{"compound": "AgBiSeS", "space_group": "P2/m, monoclinic", "method": "PET-OMat-S (machine-learned potential)", "volume [Å³/atom]": 24}
{"compound": "ordered GaTe0.25Se0.75", "space_group": "P3m1, trigonal", "system": "neutral Te antisite on the Se site (Te_{Se}) (site 3 of 3), vs. pure elements, 32 atoms/cell", "method": "PET-OMat-S (machine-learned potential)", "remark": "doubtful: it includes the strain energy of another functional's geometry", "formation energy [eV]": 0.6}
{"compound": "ordered Hf0.5Ti0.5C", "space_group": "P4/mmm, tetragonal", "method": "PW91", "remark": "doubtful: it includes the strain energy of another functional's geometry", "formation energy [eV/atom]": -0.9}
{"compound": "Mg2CdZnO4", "space_group": "P3m1, trigonal", "system": "Cl substituting for O (Cl_{O}) (next to 1 Mg and 3 Zn), with 25% chlorine", "method": "GGA-PBEsol", "lattice constant a [Å]": 3.398, "lattice constant c [Å]": 12.31, "mean distance from the doped site to its 4 nearest neighbours [Å]": 2.577, "change in volume per atom [%]": 19.73}
{"compound": "rock-salt AgCl", "space_group": "Fm-3m", "system": "(001) surface, 14.0 Å film", "method": "GGA-PBE", "electron affinity [eV]": 4.5, "measured": "AgCl (Fm-3m): electron affinity 3 eV"}
{"compound": "WGeSi", "space_group": "Cmcm, orthorhombic", "system": "(0 1 0) surface, film thickness 4.0 Å", "method": "GGA-PBE", "mean distance to the nearest neighbour [Å]": 2.519, "distance between the film's outermost nuclei [Å]": 3.405, "shortest distance between two atoms [Å]": 2.444}
{"compound": "ordered Cd0.25Zn0.75O", "space_group": "P3m1, trigonal", "system": "(11-20) surface, film thickness 5.0 Å", "method": "LDA", "electron affinity [eV]": 5.1}
{"compound": "ε-GaSe", "method": "MACE-MPA-0+D3(BJ) (machine-learned potential)", "volume [Å³/atom]": 25, "measured": "volume 24.14 Å³/atom (diffraction)"}